DFT results

Within rev-vdW-DF2, Ni6SnAs [No. 123] is found to have a cell volume per atom of 12 Å³ per atom.
Within PET-MAD-S 1.6 (machine-learned potential), Ga2AlN3 [No. 156] is found to have a cell volume per atom of 11 Å³ per atom.
Within rVV10, InSbS4 [P2/m] is found to have a cell volume per atom of 23 Å³ per atom.
Ti6Si2C [No. 189] was studied in HSE06, where its cell volume per atom equals 14 Å³ per atom.
Al4TeS3 [No. 8] was studied in PET-MAD-S 1.6+D3(BJ) (machine-learned potential), where its cell volume per atom equals 24 Å³ per atom.
LaNiSi2 [R3m] was studied in r2SCAN+rVV10, where its cell volume per atom equals 19 Å³ per atom.
Within PBEsol, LiAuF4 [C2/m] is found to have a cell volume per atom of 13 Å³ per atom. Experimentally, LiAuF4 (C2/c) has a volume of 12.22 Å³/atom (diffraction).
Within HSE12, SnHg3S4 [P-43m] is found to have a cell volume per atom of 28 Å³ per atom.
Cd2SeTe [No. 156] was studied in GAM, where its cell volume per atom equals 35 Å³ per atom.
Within SOGGA, Ra2LaBiO6 [No. 148] is found to have a cell volume per atom of 17 Å³ per atom.
Within MACE-MPA-0 (machine-learned potential), InTi5 [No. 187] (pressure: 10 GPa) is found to have a cell volume per atom of 17 Å³ per atom.
Within HISS, Fe3Co4Ge2 [No. 164] (remark: doubtful) is found to have a cell volume per atom of 12 Å³ per atom.
Within SOGGA, PbMn2O6 [P-31m] (remark: not the ground state) is found to have a cell volume per atom of 11 Å³ per atom.
KRhSe2 [No. 164] was studied in r2SCAN, where its cell volume per atom equals 23 Å³ per atom.
Within SevenNet-0+D3(BJ) (machine-learned potential), AsFCl2 [No. 8] (pressure: 3 GPa) is found to have a cell volume per atom of 20 Å³ per atom.
Within PET-MAD-S 1.6 (machine-learned potential), RbCl2F [No. 123] is found to have a cell volume per atom of 27 Å³ per atom.